Simulation summary

Ni2ZnSb (space group Fm-3m) / MACE-MPA-0 (machine-learned potential) (remark: without LO-TO splitting) / highest optical phonon frequency at Γ 144 1/cm
TiGeO4 (space group I-4m2), -3.6% biaxial strain in the (110) plane / HSE06 / softest optical mode frequency at q = 0 (negative if unstable) 180.8 1/cm
Y2AsTe (space group R-3m) / r2SCAN / cell volume per atom 27 Å³ per atom
K2PdPt2Te4 (space group Fmmm) / PET-OMAD-S (machine-learned potential) / cell volume per atom 30 Å³ per atom
δ-WN (space group P-6m2) / vdW-DF3-opt2 / softest optical mode frequency at q = 0 (negative if unstable) 470.1 1/cm
Mg2WAu3 (space group P4/mmm) / SOGGA / ΔEf -0.2 eV per atom
TaTiRu6 (space group P4/mmm) / PBEsol / cell volume per atom 14 Å³ per atom
SrLaF5 (space group C2/c) / r2SCAN / relative permittivity εr (electronic contribution, averaged over directions) 2.436 / isotropically averaged refractive index n(λ → ∞) 1.561
Li2ZrO3 (space group Cmmm) / HSE06 / theoretical electronic band gap 5.2 eV; vs experiment: Li2ZrO3 (C2/c): smallest direct gap 5.5 eV (powder, UV-vis diffuse reflectance)
Al5P2As3 (space group R3m) / PBEsol / theoretical electronic band gap 1.3 eV
CsTlTeSe4 (space group Cm) / PBEsol (remark: doubtful) / mh* (harmonic average over directions) 0.511 m0
Ti2N2O (space group Cmc21) / mBJ (remark: doubtful) / mh* (harmonic average over directions) 2.563 m0
MgPbSn4SeS5 (space group Pm) / HSE06 (remark: doubtful: it includes the strain energy of another functional's geometry) / ΔH_mix relative to MgPbSn4Se6 (P2/m) and MgPbSn4S6 (P2/m) 2.387 meV atom⁻¹
cubic perovskite SrGeO3 / MACE-MPA-0 (machine-learned potential) / ΔEf -2.4 eV per atom
CuTiGe (space group I4/mmm) / PBEsol / softest optical mode frequency at q = 0 (negative if unstable) 122.6 1/cm / basal-plane ρe-ph at 300 K 11.92 μΩ-cm / c-axis resistivity due to electron-phonon scattering at 300 K 16.09 μΩ-cm / electron-phonon mass enhancement parameter λ 0.152 / electron mean free path at 300 K 13.63 nm
chalcopyrite LiInTe2, +0.8% biaxial strain in the (110) plane / r2SCAN / cell volume per atom 34 Å³ per atom
KAuC2 (space group P42/mmc), +1.2% biaxial strain in the (001) plane / PBEsol (remark: without LO-TO splitting) / highest optical phonon frequency at Γ 1963 1/cm; vs experiment: unstrained KAuC2 (P4/mmm): highest zone-centre phonon 1997 cm⁻¹ (powder, Raman)
PdNiGa (space group P4/nmm) / PET-OMat-S (machine-learned potential) / softest optical mode frequency at q = 0 (negative if unstable) 76.25 1/cm
CdIrF6 (space group R-3) / r2SCAN / cell volume per atom 14 Å³ per atom
Ba2MgS3 (space group P-3m1), on the lattice of Sr2MgS3 / HSE06 / softest optical mode frequency at q = 0 (negative if unstable) 82.79 1/cm
HfCr2 (space group Fd-3m) / AM05 / theoretical electronic band gap 0.0 eV
1T-Gd2CCl2 / SevenNet-l3i5+D3(BJ) (machine-learned potential) (remark: without LO-TO splitting) / highest optical phonon frequency at Γ 431 1/cm
B2 ScCu / PBEsol / cell volume per atom 17 Å³ per atom; vs experiment: volume 17.26 Å³/atom (diffraction)
GdScO2 (space group R-3m) / LDA+U+SOC / theoretical electronic band gap 0.0 eV
Ba6MgZnO8 (space group R32) / HISS+SOC / cell volume per atom 19 Å³ per atom
BaMg4GeSi2 (space group P4/mmm) / PET-OMat-S (machine-learned potential) / softest optical mode frequency at q = 0 (negative if unstable) 93.36 1/cm
ScInAuAl (space group Pmmm) / TM / N(E) within ~0.2 eV of EF 0.425 states/eV per atom
Mo4STe7 (space group P3m1), -3% uniaxial strain along [0001], other dimensions held / r²SCAN+rVV10 / theoretical electronic band gap 0.0 eV
RbTlHgS2 (space group P2/c) / HSE06 / theoretical electronic band gap 2.5 eV
VAgGa2 (space group P4/mmm) / r2SCAN / cell volume per atom 15 Å³ per atom
HfTiMo2Si4 (space group Pm) / LDA+SOC (remark: doubtful: it includes the strain energy of another functional's geometry) / ΔEf -0.6 eV per atom
Na3BiS4 (space group I-43m) / r²SCAN+D4 / cell volume per atom 23 Å³ per atom